First-principles data

According to DD-r²SCANH with spin-orbit coupling, Mg2Sr2Li2SiTe3 [P-3m1, #164] has a theoretical energy gap of 1.51 eV. According to r²SCAN, BaPbAl4O14B4 [P-1, #2] has an elongation of the Wulff shape of 1.86, a flatness of the equilibrium crystal shape of 1.41, a fraction of the Wulff shape covered by the predominant {hkl} family of 34 %, a weighted surface energy of the Wulff shape of 0.50 J/m^2, an energy of formation of a 5 nm nanocrystal of -2.775 eV atom⁻¹ and a sphericity (Wulff construction) of 0.80. At the r²SCANh level, RhCu15B16S32 [P-4, #81] shows a ΔHf of -0.46 eV atom⁻¹. At the HSE06+D3 level, NbW2S5Cl [R3m] shows a ΔHf of -1.06 eV atom⁻¹. At the r²SCAN level, the (100) surface of PdSbSe [P213] shows a workfunction of 4.89 eV. At the HSE06 level, YAgTe2 [P3m1] shows a theoretical smallest direct gap of 2.41 eV. At the HSE06 level, Cs2LiAlAs2 [Pmma] shows a theoretical energy gap of 0.40 eV. At the r²SCAN level, Th3BiCe8O24 [P2/m, #10] shows a magnetic moment of 0.00 μB per atom. At the r²SCAN level, Ni14HfSi [P4/mmm, #123] shows a ρ of 9.66 g/cc, a decomposition energy (negative if stable) of 81 meV atom⁻¹, a cohesive energy (E_coh) of 4.91 eV atom⁻¹ and a DOS at EF of 1.21 per eV per atom. At the r²SCAN level, Hf5Th3Sr2N10 [C2/m, #12] shows a ΔHf of -1.71 eV atom⁻¹. At the GGA-PBEsol level, Pd5B2 [C2/c, #15] shows a bulk modulus B0 of 221 GPa. At the r²SCAN level, the (110) surface of BaIrSi3 [I4mm] shows a workfunction of 3.36 eV. According to r²SCAN, AlB2-type Zn2Sc has a bulk modulus B0 of 86 GPa. As measured, Ti5Si3 (P63/mcm) has a bulk modulus of 140 GPa (single crystal, Hill average of elastic constants measured by resonance). According to r²SCAN, hexagonal Ti5Si3 has a bulk modulus B0 of 148 GPa. At the r²SCAN+U level, MnO [P63/mmc, #194] shows a decomposition energy (negative if stable) of 16 meV atom⁻¹. At the r²SCAN+U level, VGaF5 [C2/c, #15] shows a bulk modulus B0 of 68 GPa. At the r²SCAN level, Ta3HfCu3O12 [P2/c, #13] (remark: the magnetic order is undecided) shows a maximum local moment m_max of 0.50 Bohr magnetons, a magnetization of 0.11 T, an unsigned degree of spin polarisation at EF of 100 % and an E(lowest non-FM order) − E(FM) of 2 meV per magnetic atom. At the r²SCAN level, Zr3MgLi4N6 [P3, #143] shows a magnetic moment of 0.00 μB per atom. At the r²SCAN level, Fe3Cu2S10 [P1, #1] (remark: the magnetic order is undecided) shows a magnetic moment of 0.07 μB per atom. At the r²SCAN level, ThAc2BaGeS3 [P4/mmm, #123] shows a surface energy of the most stable facet and termination of 0.37 J/m^2 and an electron work function for the energetically most favorable surface orientation and termination of 1.33 eV. According to the study of doping limits (r²SCAN, against HSE06's band edges), In2Ag2SF6 [Fd-3m, #227] has a p-type doping limit above the VBM of -0.70 eV and an EC − EF at the n-type doping limit of -0.36 eV. At the HSE06 level, Sn2ZrO6 [P42/mnm, #136] shows a theoretical smallest direct gap of 4.35 eV, a theoretical fundamental gap including spin–orbit effects of 4.35 eV, a ρ of 6.37 g/cc and a decomposition energy (negative if stable) of 43 meV atom⁻¹. Experimentally, NbGe2 (P6222) has a formation enthalpy of -0.301 eV/atom (298 K). At the r²SCAN level, NbGe2 [Fddd, #70] shows a ΔHf of -0.31 eV atom⁻¹. At the r²SCAN level, a Ru2MnTa(110) slab [Fm-3m, #225] shows an E_surf of 2.57 J/m^2.